1. Mg4Sb5As3 [P1]: r2SCAN meta-GGA mean distance from As to its 4 nearest neighbours 2.640 Å
2. Zn2Y2Cu2As3P [Cm, no. 8], under biaxial strain of +2% in the (001) plane, other dimensions fixed: DFT (PBEsol) (remark: without LO-TO splitting) highest zone-center phonon frequency 279 cm-1
3. SrScRu2Ge2 [P4mm]: PET-OMAD-S (machine-learned potential) formation energy -0.6 eV/atom
4. CV2 [P-3m1, no. 164], -2.4% [11-20] uniaxial strain: DFT-LDA volume 10 Å³/atom; vs observed: unstrained CV2 (Pbcn): volume 10.99 Å³/atom (diffraction)
5. Ni7Cu [Fm-3m]: r2SCAN+rVV10 spin polarisation near the Fermi level -75.56 %, largest spin moment on one atom 0.773 μB
6. TeSe2 [C2]: HSE06+D3 lowest optical phonon at the zone centre (negative if imaginary) 95.46 cm⁻¹
7. SrCaPCl [P3m1, no. 156]: DFT (PBEsol) (remark: doubtful) hole mass (harmonic mean over directions) 1.340 m_e
8. TaPd3 [Pmmn, no. 59], using the TaNi3 cell parameters: MACE-MPA-0 (machine-learned potential) (remark: without LO-TO splitting) highest zone-center phonon frequency 349 cm-1
9. Cd3Be2Se2Te3 [R3m, no. 160]: DFT (PBEsol) elastic Debye temperature 198.6 K
10. RbNbS3 [Amm2]: HSE06 hybrid DFT mean electron effective mass 0.33 m_e
11. TaZrMn4 [F-43m]: HSE06 hybrid DFT (remark: doubtful) bulk modulus 107 GPa
12. BaV2P2 [I4/mmm, no. 139]: HSE06 hybrid DFT density of states within about 0.2 eV of the Fermi level 0.429 states/eV per atom
13. LaNi2P2 [I4/mmm], +2% biaxial strain in the (001) plane: r2SCAN meta-GGA volume 16 Å³/atom; vs observed: unstrained LaNi2P2 (I4/mmm): volume 15.47 Å³/atom (diffraction)
14. Ca2VO3 [Immm, no. 71], +0.8% [010] uniaxial strain: r2SCAN meta-GGA net magnetic moment 0.0 μB/atom
15. CaZrCl6 [Fm-3m, no. 225]: DFT (PBEsol) computed smallest direct gap 3.179 eV
16. SrGa2O4 [Fd-3m, no. 227]: r2SCAN meta-GGA mean electronic relative permittivity 3.800, long-wavelength refractive index (mean over directions) 1.949, birefringence (extraordinary less ordinary index) 0.000
17. Sr2CN2F2 [P-3m1, no. 164], -0.5% [1-100] uniaxial strain: HISS volume 17 Å³/atom
18. RbH2PO3S [Cm, no. 8], using the KH2PO3S cell parameters: r2SCAN meta-GGA computed band gap 5.5 eV
19. Cs2Te5 [C2/m, no. 12]: SCAN computed band gap 0.7 eV
20. Y2Pt3Zn [R-3m, no. 166]: N12 density of states within about 0.2 eV of the Fermi level 0.486 states/eV per atom
21. CoNi8 [I4/mmm, no. 139]: DFT (PBEsol) transverse speed of sound in a polycrystal 3.491 km/s, elastic Debye temperature 531.4 K
22. Cd3HgSTe3 [P3m1, no. 156]: DFT (PBEsol) (remark: without LO-TO splitting) highest zone-center phonon frequency 263 cm-1
23. Ru2Ni3Ag [P4/mmm, no. 123]: r2SCAN meta-GGA (remark: without LO-TO splitting) highest zone-center phonon frequency 255 cm-1
24. Rb2SiGeH6 [Pm]: N12 longitudinal speed of sound in a polycrystal 2.774 km/s, transverse speed of sound in a polycrystal 1.655 km/s, elastic Debye temperature 205.7 K